Computed values

Task: estimate the PBEsol result for NaCl-type cesium fluoride (biaxial ε∥ = -3%, (001) plane).
Answer: average volume per atom 25 A^3/atom
Experiment gives unstrained CsF (Fm-3m) a volume of 27.11 Å³/atom (diffraction).

Task: estimate the r2SCAN result for B2NP in P3m1 (at 3 GPa).
Answer: average volume per atom 9 A^3/atom

Task: estimate the PBEsol result for fluorite-type platinum dialuminide (biaxial ε∥ = +0.8%, (110) plane).
Answer: average volume per atom 17 A^3/atom
In experiments on unstrained PtAl2 (Fm-3m), the volume is 17.20 Å³/atom (diffraction).

Q: What does MS2 give for HfAu2Sn in Fm-3m, no. 225?
A: The average volume per atom is 19 A^3/atom.

Q: What does PBE give for NbMoN in P3m1, no. 156?
A: The average volume per atom is 13 A^3/atom.

Q: What does AM05 give for rhombohedral germanium telluride?
A: The average volume per atom is 26 A^3/atom.
In the lab, GeTe (Fm-3m) shows a volume of 27.16 Å³/atom (diffraction).

Task: estimate the PET-OMAD-S (machine-learned potential) result for rock-salt calcium telluride.
Answer: average volume per atom 31 A^3/atom
Experiment gives CaTe (Fm-3m) a volume of 31.93 Å³/atom (diffraction).

Task: estimate the r2SCAN result for B2 AuMg.
Answer: average volume per atom 17 A^3/atom
Experimentally, it has a volume of 17.31 Å³/atom (diffraction).

Q: What does LDA give for cubic Laves phase SrAl2?
A: The average volume per atom is 22 A^3/atom.

Q: What does PBE give for rock-salt barium sulfide (pressurized to 4 GPa)?
A: The average volume per atom is 31 A^3/atom.
In the lab, BaS (Fm-3m) at ambient pressure shows a volume of 32.58 Å³/atom (diffraction).

Task: estimate the PET-OMat-S (machine-learned potential) result for aluminum nitride (biaxial ε∥ = +1%, (0001) plane).
Answer: average volume per atom 11 A^3/atom
In the lab, unstrained AlN (P63mc) shows a volume of 10.43 Å³/atom (diffraction).

Task: estimate the PBEsol+D3(BJ) result for indium phosphide.
Answer: average volume per atom 25 A^3/atom
Measurements on InP (F-43m) find a volume of 25.03 Å³/atom (diffraction).

Q: What does PBEsol give for B11 TiCu?
A: The average volume per atom is 14 A^3/atom.
Experimentally, it has a volume of 14.22 Å³/atom (diffraction).

Q: What does PBEsol give for phi-AgIn2?
A: The average volume per atom is 22 A^3/atom.
In the lab, it shows a volume of 22.17 Å³/atom (diffraction).

Q: What does RPBE give for VWN2 in Imm2?
A: The average volume per atom is 10 A^3/atom.

Q: What does rev-vdW-DF2 give for Na2HgO2 in I4/mmm, no. 139 (pressurized to 7.5 GPa)?
A: The average volume per atom is 14 A^3/atom.
Experiment gives Na2HgO2 (I4/mmm) at ambient pressure a volume of 15.58 Å³/atom (diffraction).

Q: What does r2SCAN give for rock-salt scandium monosulfide (biaxial ε∥ = +3%, (111) plane)?
A: The average volume per atom is 18 A^3/atom.
Measurements on unstrained ScS (Fm-3m) find a volume of 17.23 Å³/atom (diffraction).

Q: What does PBE give for calcium oxide?
A: The average volume per atom is 14 A^3/atom.
Measurements on it find a volume of 13.92 Å³/atom (298 K, diffraction).

Task: estimate the PBEsol result for rock-salt TaC in Fm-3m (at 6 GPa).
Answer: average volume per atom 11 A^3/atom
As measured, TaC (Fm-3m) at ambient pressure has a volume of 11.04 Å³/atom (diffraction).

Task: estimate the rSCAN result for fluorite-type strontium chloride in Fm-3m, no. 225.
Answer: average volume per atom 28 A^3/atom
When SrCl2 (Fm-3m) is measured, the volume is 28.23 Å³/atom (diffraction).

Q: What does vdW-DF2 give for AsAlNSb in R3m, no. 160?
A: The average volume per atom is 24 A^3/atom.

Q: What does PBE give for Ru2GeSi in P4/mmm, no. 123?
A: The average volume per atom is 13 A^3/atom.

Q: What does PBEsol give for GaBP2 in P3m1 (-2% biaxial strain in the (0001) plane)?
A: The average volume per atom is 15 A^3/atom.

Q: What does PBEsol give for sodium azide in R-3m, no. 166 (R3m symmetry prior to optimization)?
A: The average volume per atom is 15 A^3/atom.

Q: What does LDA give for MgZn2O3 in I-4m2, no. 119?
A: The average volume per atom is 12 A^3/atom.

Task: estimate the PBE+D3 result for In in Cmce.
Answer: average volume per atom 30 A^3/atom
Experimentally, In (I4/mmm) has a volume of 26.02 Å³/atom (diffraction).

Q: What does optB88-vdW give for CuRu3Al2 in P-3m1, no. 164?
A: The average volume per atom is 14 A^3/atom.

Q: What does LDA give for SnSi in F-43m, no. 216?
A: The average volume per atom is 26 A^3/atom.

Q: What does PBEsol give for cesium auride in Pm-3m, no. 221?
A: The average volume per atom is 36 A^3/atom.
Experiment gives CsAu (Pm-3m) a volume of 38.60 Å³/atom (293 K, diffraction).

Q: What does PBEsol give for GaAlP2 in P3m1, no. 156?
A: The average volume per atom is 20 A^3/atom.

Task: estimate the PET-MAD-S 1.6 (machine-learned potential) result for C15 ZrZn2 in Fd-3m, no. 227 (-2% [001] uniaxial strain).
Answer: average volume per atom 16 A^3/atom
When unstrained ZrZn2 (Fd-3m) is measured, the volume is 16.86 Å³/atom (diffraction).

Q: What does bond-order (force field) give for gallium arsenide (biaxial ε∥ = -1.5%, (111) plane)?
A: The average volume per atom is 22 A^3/atom.
As measured, unstrained GaAs (F-43m) has a volume of 22.59 Å³/atom (diffraction).